Within DFT (r2SCAN), SrZn2O3 [Immm] is found to have a mean atomic volume of 12 Å3/atom.
Within DFT (r2SCAN), tetragonal Li2RuF6 [No. 136] is found to have a mean atomic volume of 11 Å3/atom.
Ba$_{3}$Ta$_{2}$S$_{8}$ [P2/m] was studied in r2SCAN+rVV10, where its mean atomic volume equals 25 Å3/atom. Experiment gives it a volume of 25.06 Å³/atom (diffraction).
SrNbO2N [Ima2] was studied in DFT (r2SCAN), where its mean atomic volume equals 13 Å3/atom.
BaInP [Pnma] was studied in r2SCAN+rVV10, where its mean atomic volume equals 30 Å3/atom.
Ba$_{2}$NiTe$_{3}$O$_{12}$ [R-3m] was studied in r2SCAN+U, where its mean atomic volume equals 14 Å3/atom.
Within DFT (r2SCAN), silver chromium diselenide [R3m] is found to have a mean atomic volume of 20 Å3/atom. As measured, it has a volume of 20.74 Å³/atom (300 K, diffraction).
Within DFT (r2SCAN), Hg$_{2}$ZnS$_{3}$ [Cmc2$_{1}$] is found to have a mean atomic volume of 24 Å3/atom.
Within r2SCAN+U, Ni3V2O8 [Cmce] is found to have a mean atomic volume of 11 Å3/atom. Measurements on it find a volume of 10.65 Å³/atom (diffraction).
Within DFT (r2SCAN), CaGeF6 [R-3] is found to have a mean atomic volume of 14 Å3/atom.
Within DFT (r2SCAN), Y$_{4}$CuO$_{7}$ [C2/m] is found to have a mean atomic volume of 13 Å3/atom.
Within r2SCAN+U+rVV10, bismuth manganese oxynitrate [P312] is found to have a mean atomic volume of 12 Å3/atom.
Within r2SCAN+rVV10, molybdenum diselenide [P-6m2] is found to have a mean atomic volume of 21 Å3/atom.
Within DFT (r2SCAN), Ti$_{2}$CuSb$_{3}$ [P-4m2] is found to have a mean atomic volume of 20 Å3/atom. In the lab, it shows a volume of 22.18 Å³/atom (diffraction).
Within DFT (r2SCAN), Sr$_{3}$W$_{2}$N$_{6}$ [I4/mmm] is found to have a mean atomic volume of 15 Å3/atom.
BaCo3V2O8(OH)2 [R-3m] was studied in r2SCAN+U, where its mean atomic volume equals 12 Å3/atom. When BaCo3V2O8(OH)2 (R-3m) is measured, the volume is 11.82 Å³/atom (298 K, diffraction).
SrAg2GeSe4 [I222] was studied in r2SCAN+rVV10, where its mean atomic volume equals 25 Å3/atom.
Ba$_{3}$HfSn$_{2}$O$_{9}$ [P-3m1] was studied in DFT (r2SCAN), where its mean atomic volume equals 14 Å3/atom.
Cu$_{3}$NiF$_{6}$ [P-1] was studied in r2SCAN+U, where its mean atomic volume equals 14 Å3/atom.
La$_{3}$WN$_{5}$ [I4/mcm] was studied in DFT (r2SCAN), where its mean atomic volume equals 16 Å3/atom.
barite-type calcium sulfate was studied in DFT (r2SCAN), where its mean atomic volume equals 12 Å3/atom. In experiments on CaSO4 (Cmcm), the volume is 12.72 Å³/atom (diffraction).
Within DFT (r2SCAN), Ag$_{2}$TiTeO$_{6}$ [R3] is found to have a mean atomic volume of 13 Å3/atom.
Mg$_{6}$NiO$_{8}$ [Fm-3m] was studied in r2SCAN+U, where its mean atomic volume equals 10 Å3/atom.
Sr$_{4}$TiRuO$_{8}$ [Cmmm] was studied in DFT (r2SCAN), where its mean atomic volume equals 14 Å3/atom.
Within r2SCAN+U, monoclinic Li$_{2}$Co(SO$_{4}$)$_{2}$ is found to have a mean atomic volume of 12 Å3/atom. Experimentally, Li2Co(SO4)2 (Pbca) has a volume of 11.05 Å³/atom (298 K, diffraction).
NaCu(SO$_{4}$)F [C2/c] was studied in DFT (r2SCAN), where its mean atomic volume equals 12 Å3/atom.
SrLaO [C2/m] was studied in r2SCAN+rVV10, where its mean atomic volume equals 37 Å3/atom.
Within r2SCAN+U, FeSb$_{2}$O$_{6}$ [P4$_{2}$/mnm] is found to have a mean atomic volume of 11 Å3/atom.
Within DFT (r2SCAN), thallium(III) fluoride [Pnma] is found to have a mean atomic volume of 13 Å3/atom. Experiment gives TlF3 (Pnma) a volume of 12.25 Å³/atom (diffraction).
Within DFT (r2SCAN), ordered Hf$_{0.75}$Zr$_{0.25}$O$_{2}$ [P1] is found to have a mean atomic volume of 11 Å3/atom.
Bi(SO4)F [C2/m] was studied in DFT (r2SCAN), where its mean atomic volume equals 15 Å3/atom.
La$_{2}$ScTaO$_{7}$ [Imma] was studied in DFT (r2SCAN), where its mean atomic volume equals 14 Å3/atom.